{"formula": "Co5Cu", "sg": "P-62m", "case": "+3.6% uniaxial strain along [1-100]", "xc": "WC", "calculated band gap [eV]": 0.00}
{"formula": "Cs2BaSnBr5Cl", "sg": "Amm2", "xc": "PBE+D3", "reciprocal of the direction-averaged inverse hole effective mass [m_e]": 0.306}
{"formula": "ScInN2", "sg": "P3m1", "case": "+1.2% biaxial strain in the (0001) plane", "xc": "DFT-PBE", "static dielectric constant": 13.8}
{"formula": "Co2ThH2", "sg": "P6/mmm, #191", "xc": "MS2", "heat of formation [eV atom⁻¹]": -0.25}
{"formula": "Mo2TiSn2S10", "sg": "P-3m1, #164", "xc": "DFT-r2SCAN", "remark": "doubtful: it includes the strain energy of another functional's geometry", "heat of formation [eV atom⁻¹]": -0.71}
{"formula": "MnCo3", "sg": "R-3m", "xc": "MEAM (force field)", "polycrystalline shear modulus in the Voigt-Reuss-Hill approximation [GPa]": 42.87, "Hill Young's modulus E_H [GPa]": 119.6, "c11 [GPa]": 308.3, "c12 [GPa]": 152.8, "c13 [GPa]": 107.3, "c33 [GPa]": 359.1}
{"formula": "Y2V2AlSb", "sg": "Amm2", "xc": "SevenNet-l3i5 (machine-learned potential)", "remark": "not the ground state", "lowest Γ-point phonon frequency excluding acoustic modes (imaginary reported as negative) [1/cm]": 76.06}
{"formula": "delta-MoN", "sg": "P63mc, #186", "xc": "DFT-PBE", "V/N [A^3/atom]": 10.1, "measured": "volume 10.01 Å³/atom (diffraction)"}